Calculations on Cu3Au-type InPt₃ with HSE06 yield a density of electronic states g(E) within roughly 0.2 eV on either side of the Fermi level of 0.578 states/eV per atom and a mean Fermi speed of 4.975 10⁵ m/s. Measurements on MgSiO3 (enstatite, Pbca) find a static permittivity of 8.23. With r²SCAN, we obtain for magnesium metasilicate in Ibam a static dielectric constant ε_0 of 4. With r²SCAN, we obtain for Cd₂SSe₃Zn₂ in P3m1 a frequency of the lowest Γ-point optical mode (negative values denote imaginary frequencies) of 29.04 cm-1, an average lattice thermal conductivity at 300 K of 5.712 W m-1 K-1, a κ_ph(300 K) perpendicular to the c axis of 6.513 W m-1 K-1, a lattice thermal conductivity parallel to c (300 K) of 4.110 W m-1 K-1 and an isotopically pure lattice thermal conductivity κ_pure at 300 K, averaged over x, y and z of 5.906 W m-1 K-1. Calculations on Zn2Cd2SSe2Te in P1 with PET-OMat-S (machine-learned potential) yield a bulk modulus B of 48 GPa. Calculations on Ga3NO3 in R-3m with r²SCAN+rVV10 yield a V/N of 10 Å³ per atom. Calculations on BiO₂Y₂ in I4/mmm ((100)-plane biaxial strain: +1.2%) with SevenNet-l3i5 (machine-learned potential) (remark: without LO-TO splitting) yield a maximum zone-center phonon frequency (no LO-TO splitting) of 491 cm-1. With LAK, we obtain for Ca2BiIO6 in R3 (remark: doubtful: it includes the strain energy of another functional's geometry) a formation energy per atom of -1.8 eV atom⁻¹. Calculations on BaCa₂S₃ in Immm with HSE06 yield a bulk modulus B of 53 GPa. Calculations on BCdCl₂O₃RbZn in R3 with r²SCAN yield a hole effective mass (harmonic mean over directions) of 2.418 m₀, a largest normal-mode wavenumber at the simulation cell's Brillouin-zone center of 1253 cm-1 and an energy of mixing ΔE_mix (reference states: RbZn₂BO₃Cl₂ and RbCd₂BO₃Cl₂, both in space group R32) of -1.919 meV/atom. Experimentally, unstrained Co2MnSn (Fm-3m) has a volume of 13.57 Å³/atom (diffraction). With GGA-PBEsol, we obtain for L21 Co₂MnSn ((001)-plane biaxial strain: -1.5%) a V/N of 13 Å³ per atom. With GGA-PBEsol, we obtain for AgBrI₃Na₃ in Pm3̄m a Poisson's ratio (Voigt–Reuss–Hill average) of 0.308, a longitudinal sound speed in the polycrystalline material of 2.925 km s⁻¹, a polycrystalline transverse sound velocity of 1.540 km s⁻¹ and a Debye temperature derived from elastic moduli of 166.2 K. With PET-MAD-S 1.6 (machine-learned potential), we obtain for zinc-blende SiGe in F-43m a V/N of 21 Å³ per atom. With GGA-PBEsol, we obtain for Al₂Ga₅P₃Sb₄ in R3m (+3% biaxial strain in (0001), no Poisson relaxation) an energy relative to the unstrained structure of 19.64 meV/atom and an average in-plane normal stress (+ tensile, − compressive) of 3.930 GPa. With SevenNet-0 (machine-learned potential), we obtain for Nb₆TaTi in Amm2 a frequency of the lowest Γ-point optical mode (negative values denote imaginary frequencies) of 71.01 cm-1. With PET-MAD-S 1.6 (machine-learned potential), we obtain for ScSe₂Y in R3m (remark: without LO-TO splitting) a maximum zone-center phonon frequency (no LO-TO splitting) of 242 cm-1. When unstrained Si (diamond, Fd-3m) is measured, the highest zone-centre phonon is 519.5 cm⁻¹ (Raman). With SCC-DFTB (tight binding), we obtain for silicon-III ((110)-plane biaxial strain: +0.5%) (remark: without LO-TO splitting) a maximum zone-center phonon frequency (no LO-TO splitting) of 461 cm-1. With r²SCAN+SOC, we obtain for H₄SY₂ in R3̄m a calculated lowest direct band-gap energy E_dir of 1.672 eV. Calculations on Fe4HfSi3 in P4/mmm (-3% biaxial strain in the (001) plane, other dimensions held) with GGA-PBEsol (remark: without LO-TO splitting) yield a maximum zone-center phonon frequency (no LO-TO splitting) of 468 cm-1. With GGA-PBEsol, we obtain for BaBi2ZrO6 in R-3 (remark: doubtful) a m_e* of 0.63 m₀. With revTPSS, we obtain for Ga₂InSb₃ in I4̄m2 (external pressure of 1 GPa) a V/N of 30 Å³ per atom. With HLE17, we obtain for Au₂Si₂Sr in I4/mmm a density of electronic states g(E) within roughly 0.2 eV on either side of the Fermi level of 0.302 states/eV per atom. With r²SCAN, we obtain for Co₃NiV₂ in Cmmm (external pressure of 2.5 GPa) a V/N of 11 Å³ per atom. With r²SCAN, we obtain for HfInNiRh in F4̄3m a V/N of 16 Å³ per atom. In experiments on B3Ru2 (P63/mmc), the volume is 9.36 Å³/atom (diffraction). Calculations on B₃Ru₂ in P6₃/mmc with SCAN+rVV10 yield a V/N of 9 Å³ per atom. Calculations on Pb6SSe3Te2 in C2/m with r²SCAN (remark: without LO-TO splitting) yield a maximum zone-center phonon frequency (no LO-TO splitting) of 161 cm-1. Calculations on C₃Si₂Ta in P3m1 (ε_[0001] = +1%, uniaxial) with GGA-PBEsol yield a calculated bandgap of 0.0 eV. Calculations on O₆Si₂Sn in C2 with DD-r²SCANH yield a calculated bandgap of 7.7 eV. Calculations on Al₃InSe₄ in Pm3̄m (ε_[110] = +1.6%, uniaxial) with GGA-PBEsol yield a V/N of 21 Å³ per atom. With r²SCAN, we obtain for Ca2Y2AgAuTe6 in Amm2 (remark: doubtful) an average high-frequency dielectric constant of 8.964 and a mean long-wavelength refractive index of 2.994. Calculations on CaMg₂S₃ in Immm with SCAN+rVV10 yield a m_e* of 0.45 m₀. With PET-OMAD-S (machine-learned potential), we obtain for Au₂Hf₃ in I4/mmm a formation energy per atom of -0.4 eV atom⁻¹. With rVV10, we obtain for La2SeO5 in Aem2 (remark: without LO-TO splitting) a maximum zone-center phonon frequency (no LO-TO splitting) of 751 cm-1.